Calculated properties

1. Hf2ZrNi4Si4 (Immm), +2% uniaxial strain along [001]: PBEsol cell volume per atom 14 Å³/atom
2. Fe₃Pt₂Ni (C2/m, no. 12), pressurized to 3 GPa: MACE-MPA-0 (machine-learned potential) cell volume per atom 13 Å³/atom
3. SrPbGe₂O₆ (Fm3̄m, no. 225), uniaxially strained by -0.75% along [111]: r2SCAN cell volume per atom 11 Å³/atom
4. InGa6P4Sb3 (Cm): PBEsol cell volume per atom 24 Å³/atom
5. Hg₄Se₃Te (R3m, no. 160), (0001) in-plane biaxial strain of -2%: OFR2 cell volume per atom 30 Å³/atom
6. Ba₂AlBiO₆ (Fm3̄m, no. 225): r2SCAN cell volume per atom 13 Å³/atom
7. W₄Nb₅ (P3̄m1, no. 164): r2SCAN cell volume per atom 17 Å³/atom
8. Cd₅Al₂ (C2/c, no. 15): r2SCAN cell volume per atom 21 Å³/atom
9. CaPt2GaSn (P4/nmm): r2SCAN cell volume per atom 21 Å³/atom
10. CsGdO₂ (P6₃/mmc, no. 194): PBEsol cell volume per atom 19 Å³/atom
11. Kr (P6₃/mmc, no. 194), pressurized to 4 GPa: LDA cell volume per atom 29 Å³/atom
12. MgGeO₃ (P2₁/m, no. 11): r2SCAN+D3(BJ) cell volume per atom 12 Å³/atom; vs experiment: MgGeO3 (C2/c): volume 10.88 Å³/atom (293 K, diffraction)